Simulation summary

With HSEsol, we obtain for GaHg2CuTeS3 in No. 8 a volume of 23.4 Å^3/atom.
Calculations on Y6As2PSb3 in No. 12 with MACE-MPA-0 (machine-learned potential) yield a heat of formation of -1.35 eV/atom.
Calculations on NaAuI2 (sodium gold iodide) in No. 194 with PBEsol (remark: without LO-TO splitting) yield a highest-frequency Γ mode without LO–TO splitting of 212 1/cm.
With PBEsol, we obtain for La2Ru2SiGe in Imma a density of states N(E) averaged over approximately E_F ± 0.4 eV of 0.700 states/eV per atom, a G_Hill of 40.11 GPa, an isotropic Young's modulus in the Voigt–Reuss–Hill (VRH) scheme of 102.9 GPa, a highest zone-center phonon frequency of the computed cell of 355.2 1/cm, an energy of mixing ΔE_mix (reference states: LaRuGe and LaRuSi, both in space group P4/nmm) of -0.264 meV/atom and a Poisson's ratio (Voigt–Reuss–Hill average) of 0.282.
With LDA (VWN), we obtain for Ba2Ga3Si in P-6m2 a density of states N(E) averaged over approximately E_F ± 0.2 eV of 0.656 states/eV per atom.
Calculations on ordered Cd0.5Zn0.5Se0.5Te0.5 in No. 9 with r2SCAN yield a lowest Γ-point phonon frequency excluding acoustic modes (imaginary reported as negative) of 46.93 1/cm.
Calculations on AgInGa4S4Se4 in P-42m with PET-OMat-S (machine-learned potential) yield an elastic modulus C44 of 12.75 GPa, a highest zone-center phonon frequency of the computed cell of 323.4 1/cm, an energy of mixing ΔE_mix (reference states: AgIn5S4Se4 and AgGa5S4Se4, both in space group P-42m) of 8.091 meV/atom, a Poisson's ratio (Voigt–Reuss–Hill average) of 0.305, a polycrystalline longitudinal elastic wave velocity v_l of 3.442 km/s and a transverse sound velocity v_t of the polycrystalline aggregate of 1.825 km/s.
With r2SCAN, we obtain for ordered Sb2S2.5Te0.5 in No. 12 a volume of 34.7 Å^3/atom.
With PBEsol, we obtain for In2Ga2NSb3 in P3m1 (+2.4% shear strain between [11-20] and [0001]) a lowest Γ-point phonon frequency excluding acoustic modes (imaginary reported as negative) of 24.51 1/cm.
With HISS, we obtain for rhodium monoarsenide in No. 194 (with the lattice vectors of RhSb) a density of states N(E) averaged over approximately E_F ± 0.2 eV of 0.512 states/eV per atom and a Fermi-surface average of v_F of 7.287 10⁵ m/s.
With MS0, we obtain for TiIrZnAl intermetallic in No. 216 (-1% [111] uniaxial strain) a calculated E_g^dir of 0.899 eV.
With rVV10, we obtain for V3Se2 in I4/mmm (on the lattice of V3Te2) a mean nearest-neighbor separation of 2.621 Å and an average Se-site bond length (5 nearest neighbors) of 2.634 Å.
Calculations on ZrPbO4 (zirconium lead oxide) in No. 109 with PBEsol (remark: without LO-TO splitting) yield a highest-frequency Γ mode without LO–TO splitting of 716 1/cm.
Calculations on Ra4SrO5 (radium strontium oxide) in No. 87 with r2SCAN yield a heat of formation of -2.59 eV/atom.
Calculations on CuCsPo in No. 129 with PET-MAD-S 1.6 (machine-learned potential) yield a highest zone-center phonon frequency of the computed cell of 107.4 1/cm.
With PET-OMat-S (machine-learned potential), we obtain for NbPd4 intermetallic in No. 87 (-1.5% (001) biaxial strain, out-of-plane dimension fixed) a lowest Γ-point phonon frequency excluding acoustic modes (imaginary reported as negative) of 135.8 1/cm.
With PBEsol, we obtain for TaMo2Pt intermetallic in No. 40 (remark: without LO-TO splitting) a highest-frequency Γ mode without LO–TO splitting of 282 1/cm.
With HSE06, we obtain for Ti2WRh intermetallic in No. 123 a calculated bandgap energy of 0.00 eV.
With PBEsol, we obtain for lanthanum oxytelluride in No. 164 a volume of 21.8 Å^3/atom. When La2O2Te (I4/mmm) is measured, the volume is 22.26 Å³/atom (diffraction).
Calculations on MgRbN3O6 in No. 146 with r2SCAN (remark: doubtful) yield a hole effective mass (harmonic mean over directions) of 3.695 mₑ.
With LDA, we obtain for Cu3AsSe3S in No. 160 (under an applied pressure of 2 GPa) a density of states N(E) averaged over approximately E_F ± 0.2 eV of 0.348 states/eV per atom.
Calculations on V2WTi2 intermetallic in No. 166 with PBEsol yield a density of states N(E) averaged over approximately E_F ± 0.2 eV of 1.459 states/eV per atom, a G_Hill of 39.75 GPa, an isotropic Young's modulus in the Voigt–Reuss–Hill (VRH) scheme of 111.2 GPa, an elastic modulus C11 of 242.4 GPa, an elastic modulus C12 of 139.2 GPa and an elastic modulus C13 of 168.7 GPa.
With r²SCAN+D3(BJ), we obtain for SnTiS3Se in No. 6 (under an applied pressure of 8 GPa) a density of states N(E) averaged over approximately E_F ± 0.2 eV of 0.147 states/eV per atom.
With PBEsol+D3(BJ), we obtain for LaCuO2 (lanthanum copper oxide) in No. 194 (+0.5% isotropic strain within the (0001) plane) a volume of 17.4 Å^3/atom. When unstrained LaCuO2 (R-3m) is measured, the volume is 18.10 Å³/atom (diffraction).